DFT results

Compound, Space group, Case, Theory, Remark, Result, experimental value
Ti2SnO6, C2, "+2% biaxial strain in the (001) plane, other dimensions held", r2SCAN, -, mean distance to the nearest neighbour 1.825 Å; shortest distance from O to its first shell of neighbours 1.807 Å; longest distance from O to its first shell of neighbours 1.943 Å, -
CuGaSSe, P3m1, -, PET-OMat-S (machine-learned potential), -, volume 21.3 Å³/atom, -
Ba8As4OH2, I4/mmm, -, r2SCAN, -, hole mass (harmonic mean over directions) 0.436 m_e; shear modulus (Hill average) 20.28 GPa; Young's modulus (Hill average) 51.80 GPa; elastic constant C11 70.19 GPa; elastic constant C12 25.56 GPa, -
rock salt sodium bromide, -, -, PBE+D3(BJ), -, volume 25.7 Å³/atom, "volume 26.65 Å³/atom (305 K, diffraction)"
Al4P3As, R3m, +3% shear strain between [0001] and [11-20], HSEsol, -, calculated smallest direct gap 2.776 eV, -
V3B4, Immm, -0.8% biaxial strain in the (001) plane, optB88-vdW, -, "density of states within about 0.2 eV of the Fermi level 0.420 states/eV per atom; energy relative to the unstrained cell 2.332 meV/atom; mean in-plane stress, positive in tension -5.349 GPa", -
VPtS4, P2/m, -, r2SCAN+rVV10, -, net magnetic moment 0.19 μB/atom, -
W2MoO9, Cmmm, +2.4% uniaxial strain along [010], PET-OMAD-S (machine-learned potential), -, "energy relative to the unstrained cell 8.847 meV/atom; uniaxial stress, positive in tension 7.855 GPa", -
Ruddlesden–Popper Sr4V3O10, -, -1% biaxial strain in the (001) plane, PBE, -, strain normal to the (001) plane 0.880 %, -
CrSn2, P6_422, -, PBE, not the ground state, formation energy 0.37 eV/atom, -
Co3Ru2Si10, I4/mmm, -, PET-OMat-S (machine-learned potential), -, formation energy -0.37 eV/atom, -
Hf2ZrTiO8, C2/m, -, PBEsol, -, formation energy -3.40 eV/atom, -
GaBP2, P3m1, +0.8% biaxial strain in the (0001) plane, PBEsol, -, mean electron effective mass 0.33 m_e, -
ZrSiC2, P6_3mc, -, PBEsol, -, mean electron effective mass 0.21 m_e, -
TiSi2O6, C222, -, MACE-MPA-0+D3(BJ) (machine-learned potential), -, formation energy -3.01 eV/atom, -
K3CoF6, Fm-3m, +3% biaxial strain in the (001) plane, rSCAN, -, largest spin moment on one atom 3.240 μB, -
TiCo2Ta, P4/mmm, -, PBE, not the ground state, net magnetic moment 0.58 μB/atom, -
CsAuBr2Cl, Cm, +1.12% shear strain between [100] and [010], PBEsol, -, mean distance to the nearest neighbour 2.689 Å; shortest distance from Cs to its first shell of neighbours 3.759 Å; longest distance from Cs to its first shell of neighbours 3.890 Å, -
NbPbS2, P6_3/mmc, -, r2SCAN, -, density of states within about 0.2 eV of the Fermi level 0.323 states/eV per atom, -
BaSrHfZrO6, R-3m, +2% uniaxial strain along [1-100], PBEsol, -, mean transverse strain -0.516 %, -
SiGe7, P3m1, -, HSE03, -, calculated band gap 0.56 eV, -
SnAsO3, Fm-3m, -, PBE, -, calculated smallest direct gap 0.846 eV, -
KBiHf2O6, Amm2, -, PET-OMAD-S (machine-learned potential), -, volume 14.0 Å³/atom, -
Mn3Ge, Pm-3m, -, PET-OMat-S (machine-learned potential), -, formation energy -0.14 eV/atom, -